rhombohedral RhYH$_6$ (space group No. 166); LDA; theoretical smallest direct gap: 1.716 eV
Ni3Fe (space group P63/mmc); PBEsol; volume: 10.6 Å³ per atom [lab value: Ni3Fe (Pm-3m): volume 11.14 Å³/atom (diffraction)]
monoclinic ordered Ga$_{0.375}$Al$_{0.625}$P$_{0.125}$As$_{0.875}$ (space group No. 6), uniaxial [001] strain of -1.6%; r²SCAN; hole mass (harmonic mean over directions): 0.237 m_e; energy relative to the unstrained cell: 2.582 meV/atom; uniaxial stress, positive in tension: -2.245 GPa
trigonal IrNa$_2$F$_6$ (space group No. 162), at 7.5 gigapascals; HSE06; largest spin moment on one atom: 0.623 μB
BeCu2SiTeSe3 (space group Cm); PET-OMat-S (machine-learned potential); energy relative to the P1 order with 67% unlike pairs: 27.81 meV/atom
87R-SiC (space group No. 160), +2.4% (11-20) biaxial strain; r²SCAN; energy relative to the unstrained cell: 20.66 meV/atom; mean in-plane stress, positive in tension: 12.87 GPa
rhombohedral Ga$_2$NAs (space group No. 160), +1.6% (0001) biaxial strain; SevenNet-0 (machine-learned potential); volume: 18.3 Å³ per atom
orthorhombic RhW$_4$MoTa$_6$ (space group No. 44); r²SCAN; density of states within about 0.4 eV of the Fermi level: 0.523 states/eV per atom
cubic Kr (space group No. 225), at 4 gigapascals; HSE06+D3; volume: 33.5 Å³ per atom
trigonal MgCd$_5$Se$_4$Te$_2$ (space group No. 156); PBE0; theoretical band gap: 1.71 eV
monoclinic I$_2$Br (space group No. 5), uniaxial [100] strain of +0.5%; PBEsol+D3(BJ); mean electron mass: 0.71 electron masses
rhombohedral Ta$_2$TiCr$_2$C$_5$ (space group No. 160); SevenNet-l3i5 (machine-learned potential); shear modulus (Hill average): 133.9 GPa; Young's modulus (Hill average): 343.7 GPa; elastic constant C11: 443.3 GPa; elastic constant C12: 174.2 GPa; elastic constant C13: 186.0 GPa; elastic constant C33: 400.8 GPa
hexagonal ZnV$_4$C$_2$As (space group No. 187); PET-OMat-S (machine-learned potential); bulk modulus: 158 GPa
Tm3PbGe (space group Pm-3m); PET-OMat-S (machine-learned potential); lowest optical phonon at the zone centre (negative if imaginary): 27.90 cm⁻¹
TiGe3 (space group Cmcm); PBEsol; energy of formation: -0.31 eV per atom
cubic PtMnFe$_2$ (space group No. 225); rVV10; density of states within about 0.2 eV of the Fermi level: 1.145 states/eV per atom; mean Fermi velocity: 2.404 10⁵ m/s; spin polarisation near the Fermi level: -7.04 %; largest spin moment on one atom: 2.885 μB